Computed values

r2SCAN meta-GGA gives rock-salt CaS (under biaxial strain of +1.5% in the (001) plane, other dimensions fixed) (remark: doubtful) a conduction-band effective mass of 0.44 mₑ.
r2SCAN+rVV10 predicts that rock-salt GeSe in #225 has a compression modulus of 66 GPa. In the lab, GeSe (Pnma) shows a bulk modulus of 37.9 GPa.
DFT (PBEsol) predicts that In<sub>2</sub>NP in #26 has a lowest optical phonon frequency at Γ (imaginary shown as negative) of 58.32 1/cm.
DFT (PBEsol) predicts that ordered Cd<sub>0.25</sub>Zn<sub>0.75</sub>O in #121 (remark: without LO-TO splitting) has a highest Γ-point phonon frequency of 520 1/cm.